Simulation summary

Compound & Space group & System & Functional & Result & experimental value \\
\hline
alpha-cristobalite SiO2 & P41212 & - & LDA & atomic volume 14.1 A^3/atom & volume 14.27 Å³/atom (296 K, diffraction) \\
Ge1 Te1 & - & ultrathin sheet & PBE & calculated bandgap 0.85 eV & - \\
Na2ReI6 & - & sheet & r2SCAN & calculated bandgap 1.64 eV & - \\
ordered TiSi$_{0.5}$Ge$_{0.5}$N$_2$O & P1 & - & PBE & E$_f$ -1.43 eV per atom & - \\